MgLiVO4 [Cmcm], at 2.5 GPa
functional: DFT-HSE06
lattice constant a: 5.586 Å
lattice constant b: 8.510 Å
lattice constant c: 6.163 Å
density: 3.314 g/cm³
mean distance to the nearest neighbour: 1.775 Å
shortest distance from V to its first shell of neighbours: 1.663 Å
expt.: MgLiVO4 (Cmcm): a = 5.628, b = 8.612, c = 6.238 Å (293 K, diffraction, on the paper's own axes)